Computed values

## ScCu2InO4 (C2/m), +2.4% biaxial strain parallel to (100)
PBE+U results
volume: 14.3 Å³/atom

## hexagonal close-packed Mg
MACE-MPA-0 (machine-learned potential) results
volume: 22.8 Å³/atom
lab value: volume = 23.79 Å³/atom (diffraction)

## TiSn3O6 (P4/mmm)
SevenNet-0 (machine-learned potential) results
volume: 13.2 Å³/atom

## Ti3SiSe8 (C2/m), -0.8% biaxial strain parallel to (100)
GFN1-xTB (tight binding) results
volume: 18.7 Å³/atom

## Bi2InGaO6 (P-6m2)
PBEsol results
volume: 14.4 Å³/atom

## FeCo3 (P4/mmm)
MEAM (force field) results
volume: 11.3 Å³/atom

## Ga4B3P7 (Cm), uniaxial strain ∥ [001]: +3%
PET-OMAD-S (machine-learned potential) results
volume: 16.2 Å³/atom

## ordered Si1.5Sn0.5C (P3m1), -1.2% biaxial strain parallel to (0001)
PET-OMat-S (machine-learned potential) results
volume: 15.6 Å³/atom